At the PET-OMat-S (machine-learned potential) level, Co (space group P4132) (-1.5% biaxial strain in the (110) plane) shows a total energy per atom referenced to zero strain of 4.849 meV/atom and an average in-plane normal stress (+ tensile, − compressive) of -4.774 GPa.
According to DFT-PBEsol, FeCoPtNi (space group Pmmm) (+1% biaxial strain in the (001) plane) has a calculated energy gap of 0.00 eV.
At the PET-MAD-S 1.6+D3(BJ) (machine-learned potential) level, ordered Ga0.25Al0.75Sb0.25P0.25As0.5 (space group Imm2, No. 44) (ordered Imm2 structure with 100% unlike-atom pairs) shows a formation energy per atom of -0.46 eV/atom.
At the DFT (LDA) level, RbKHgTe (space group F-43m) shows a C44 of 14.67 GPa, a Voigt-Reuss-Hill Poisson ratio ν_VRH of 0.276, a longitudinal sound velocity v_l (polycrystalline) of 2.504 km s⁻¹, a polycrystalline transverse sound velocity of 1.393 km s⁻¹ and a θ_D^el of 143.2 K.
At the DFT (r2SCAN) level, In2AlCu3Ag6 (space group C2/m, No. 12) shows an average volume per atom of 16.3 Å³/atom.
At the DFT-PBEsol level, Ga2Al4IrCe (space group P4/mmm, No. 123) (external pressure of 1.5 GPa) shows a density of states within about 0.2 eV of the Fermi energy of 0.872 states/eV per atom.
According to DFT (r2SCAN), ordered Ge0.5Sn0.25Si0.25O2 (space group Pmmm, No. 47) has an average volume per atom of 9.7 Å³/atom.
At the DFT (LDA) level, AgCo2Hf2 (space group P4/mbm, No. 127) shows a density of states within about 0.2 eV of the Fermi energy of 0.832 states/eV per atom.
According to DFT (r2SCAN), pyrite-type PbO2 (space group Pa-3) has an average volume per atom of 13.0 Å³/atom. As measured, PbO2 (P42/mnm) has a volume of 13.88 Å³/atom (diffraction).
At the hybrid DFT (HSE06) level, AlAg2NaH6 (space group Fm-3m, No. 225) shows a calculated energy gap of 1.58 eV.
According to mBJ, ordered Ga0.25Al0.75As (space group R3m, No. 160) (ε_biax = -1% in the (0001) plane) has a calculated energy gap of 2.02 eV. When unstrained Ga0.25Al0.75As (alloy, F-43m) is measured, the band gap is 2.0 eV (300 K, indirect, Schottky barrier photoresponse).
At the DFT-PBEsol level, MnCaBaO4 (space group I4mm, No. 107) shows an average volume per atom of 12.9 Å³/atom.
At the PET-OMat-S (machine-learned potential) level, ordered InSb0.2As0.8 (space group I4/mmm, No. 139) shows a formation energy per atom of 0.00 eV/atom.
According to vdW-DF3-opt1, TaPd (space group P4/nmm) has a density of states within about 0.2 eV of the Fermi energy of 0.597 states/eV per atom and a ⟨v_F⟩ of 4.574 10⁵ m/s.
At the DFT (r2SCAN) level, V2MoGe6 (space group C222) shows a bulk modulus K of 157 GPa.
At the sX-LDA level, Be5Cd3S4Se4 (space group P3m1, No. 156) (external pressure of 8 GPa) shows a calculated min. direct gap of 1.169 eV.
According to SevenNet-l3i5+D3(BJ) (machine-learned potential), C4H3OsO4P (space group Cc) (remark: doubtful: it relaxed to a cell whose proportions differ from the given one's by over 8%) has an average volume per atom of 14.7 Å³/atom.
According to PET-OMat-S (machine-learned potential), ordered Cu2Cd0.5Hg0.5SnSe2Te2 (space group Amm2, No. 38) has an isotropic shear modulus μ (Hill approximation) of 18.50 GPa, a polycrystalline Young's modulus (Hill) of 49.09 GPa, a Voigt-Reuss-Hill Poisson ratio ν_VRH of 0.327, a longitudinal sound velocity v_l (polycrystalline) of 3.464 km s⁻¹, a polycrystalline transverse sound velocity of 1.755 km s⁻¹ and a θ_D^el of 192.5 K.
At the LAK level, ZnCoBa2O2S2 (space group P3m1, No. 156) (biaxially strained by +3.6% in the (0001) plane, cell otherwise fixed) shows a maximum site-projected spin moment of 2.568 Bohr magnetons.
At the HSE06+D3(BJ) level, AgNCO (space group Pm, No. 6) (ordered Pm structure with 0% unlike-atom pairs) (remark: doubtful) shows a calculated energy gap of 0.75 eV.
According to hybrid DFT (HSE06), V2Hf3Se9Te (space group P3m1, No. 156) (remark: doubtful: it includes the strain energy of another functional's geometry) has a formation energy per atom of -1.21 eV/atom.
According to r2SCAN+D3(BJ), tetragonal calcium titanate perovskite (-1.5% uniaxial deformation along [110]) has a reciprocal of the direction-averaged inverse hole effective mass of 0.697 m0, a total energy per atom referenced to zero strain of 2.453 meV/atom and a longitudinal stress in uniaxial tension (+) or compression (−) of -4.804 GPa.
At the SOGGA11 level, WMoSb3 (space group Cm, No. 8) (external pressure of 2 GPa) shows a density of states within about 0.2 eV of the Fermi energy of 0.436 states/eV per atom.
According to DFT-PBEsol, Os2Y (space group Fd-3m, No. 227) has a formation energy per atom of -0.23 eV/atom. Measurements on Os2Y (P63/mmc) find a formation enthalpy of -74.4 kJ/mol (powder, direct synthesis calorimetry at 1473 K).